rubidium auride (RbAu) (Cmcm) by r²SCAN → volume 36.0 Å³ per atom; vs expt.: RbAu (Pm-3m): volume = 34.64 Å³/atom (diffraction)
BaCrMnO6 (P-3m1) by r2SCAN+U → volume 15.2 Å³ per atom
CuO6SbTi2 (P-1) by r2SCAN+rVV10 → volume 11.7 Å³ per atom
AlGe2N3 (P3m1) by r²SCAN → volume 12.8 Å³ per atom